Computed values

MACE-MPA-0 (machine-learned potential) run on HfWO5 (space group Pm) finished: V/N = 15 Å³ per atom
PBEsol run on L10 NiFe (space group P4/mmm) finished: V/N = 11 Å³ per atom [measured: volume = 11.49 Å³/atom (diffraction)]
PET-OMat-S (machine-learned potential) run on CoAgAl2 (space group P4/mmm) finished: V/N = 14 Å³ per atom
r2SCAN run on Si4GeCSn2 (space group Cm) finished: V/N = 21 Å³ per atom
vdW-DF-C09 run on half-Heusler LiGaSi finished: V/N = 17 Å³ per atom [measured: volume = 18.83 Å³/atom (diffraction)]
PET-OMAD-S (machine-learned potential) run on In2GaAs3 (space group P3m1) finished: V/N = 26 Å³ per atom
PBE+D3(BJ) run on In4Sb4SeSTe10 (space group P1) finished: V/N = 30 Å³ per atom
PET-MAD-S 1.6 (machine-learned potential) run on SrCo2Ge2 (space group I4/mmm) finished: V/N = 17 Å³ per atom
PET-OMat-S+D3(BJ) (machine-learned potential) run on Ga3Al2Sb5 (space group R3m) finished: V/N = 29 Å³ per atom
PBE run on hcp platinum (space group P63/mmc) finished: V/N = 16 Å³ per atom [measured: Pt (Fm-3m): volume = 15.09 Å³/atom (diffraction)]
PBE run on Sr3Hg2 (space group P4/mbm) finished: V/N = 37 Å³ per atom
PBE+D3(BJ) run on Bi2Te3 (bismuth telluride) (space group R-3m) finished: V/N = 33 Å³ per atom [measured: volume = 33.87 Å³/atom (diffraction)]